Computed values

At the rev-vdW-DF2 level, Y4SiGeS2 (I-4m2) shows an average volume per atom of 23 Å3/atom.
According to GGA-PBEsol, PbSi₄C (Imm2) has an average volume per atom of 19 Å3/atom.
At the revPBE0 level, Sr₂SiO₄ (P2₁/m) shows an average volume per atom of 15 Å3/atom.
At the HSE06 level, intermetallic SrZrPt₂ (P4/mmm) shows an average volume per atom of 22 Å3/atom.
At the PET-OMat-S (machine-learned potential) level, intermetallic Ru₂Al₃ (I4/mmm) shows an average volume per atom of 14 Å3/atom.
According to PET-OMat-S (machine-learned potential), ordered Si₀.₅Ge₀.₅ (R3̄m) has an average volume per atom of 22 Å3/atom.
At the rVV10 level, ordered Ti₀.₅Zr₀.₅Se₂ (P3̄m1) shows an average volume per atom of 24 Å3/atom. Experiment gives Ti0.5Zr0.5Se2 (P2/m) a volume of 23.13 Å³/atom (diffraction).
At the r²SCAN level, Nb₃MoC₂N₂ (P4/mmm) shows an average volume per atom of 11 Å3/atom.
According to WC, chalcopyrite AlAgS₂ has an average volume per atom of 21 Å3/atom. In the lab, it shows a volume of 20.80 Å³/atom (diffraction).
At the GGA-PBEsol level, Heusler AlCo₂Ti (Fm3̄m) (under uniaxial strain of -1% in the [110] direction) shows an average volume per atom of 12 Å3/atom.
At the MACE-MPA-0 (machine-learned potential) level, h-MgO (biaxially strained by +0.75% in the (112̄0) plane) shows an average volume per atom of 11 Å3/atom. Experimentally, unstrained MgO (Fm-3m) has a volume of 9.34 Å³/atom (diffraction).
At the GGA-PBEsol level, sodium lithium antimonide (Na₂LiSb) (P6₃/mmc) shows an average volume per atom of 25 Å3/atom.
According to HSE06, intermetallic BaAu (R3̄m) has an average volume per atom of 42 Å3/atom. In the lab, BaAu (Pnma) shows a volume of 32.83 Å³/atom (diffraction).
At the GGA-PBEsol level, ordered MgSe₀.₅S₀.₅ (P3m1) (m/n superlattice, m = 2, n = 2) shows an average volume per atom of 24 Å3/atom.
According to PET-OMat-S (machine-learned potential), silver copper gallium oxide (AgCuGa₂O₄) (P6̄m2) has an average volume per atom of 12 Å3/atom.
According to r²SCAN, Na3SbSe4 (I-42m) has an average volume per atom of 33 Å3/atom. Experimentally, Na3SbSe4 (I-43m) has a volume of 26.38 Å³/atom (diffraction).